First-principles data

| crystal | space group | system | method | remark | result | expt. |
|---|---|---|---|---|---|---|
| monoclinic Al2GaP3 | Cc | - | the Bethe-Salpeter equation for an X-ray absorption spectrum (on r2SCAN's bands) | at one of P's 3 sites | cross-section at the first peak of the P K edge by the Bethe-Salpeter equation 0.25 Mb | - |
| KGaTe2 | I-42d | - | r2SCAN+rVV10 | - | volume 35.1 Å³/atom | - |
| orthorhombic BiSnLa | Cmcm | (111) slab | r2SCAN+rVV10 | - | surface energy 0.93 J/m2 | - |
| orthorhombic Al2InN3 | Cmc2_1 | - | DFT-r2SCAN | - | lattice thermal conductivity along a at 300 K by the Boltzmann equation in r2SCAN 61.09 W/(m K); lattice thermal conductivity along b at 300 K by the Boltzmann equation in r2SCAN 65.11 W/(m K); lattice thermal conductivity along c at 300 K by the Boltzmann equation in r2SCAN 64.85 W/(m K); free path beyond which half of the heat is carried at 300 K by the Boltzmann equation in r2SCAN 784.2 nm; mean lattice thermal conductivity with one isotope of each element at 300 K by the Boltzmann equation in r2SCAN 63.88 W/(m K); share of the heat-carrying phonons' scattering that is by four-phonon collisions at 300 K by the Boltzmann equation in r2SCAN 3.0 % | - |
| rhombohedral InY4Se3 | R-3m | - | DFT-r2SCAN | - | magnetic moment 0.00 μB/atom | - |
| orthorhombic AgHf2N | Cmcm | - | Boltzmann equation in the hybrid HSE06 | without scattering by electrons; metallic, and in good metals electrons carry most of the heat; the lattice part leaves out scattering by electrons, so may be too high | ratio of the best direction's lattice thermal conductivity to the worst's at 300 K by the Boltzmann equation in HSE06 3.09; lattice thermal conductivity in its worst direction at 300 K by the Boltzmann equation in HSE06 3.90 W/(m K); mean lattice thermal conductivity in HSE06 at 300 K 8.5 W/(m K) | - |
| monoclinic OsSb4 | C2/m | - | DFT-r2SCAN | - | bulk modulus 91 GPa | - |
| cubic V | Im-3m | - | r2SCAN+rVV10 | - | volume 13.2 Å³/atom | volume 13.72 Å³/atom (diffraction) |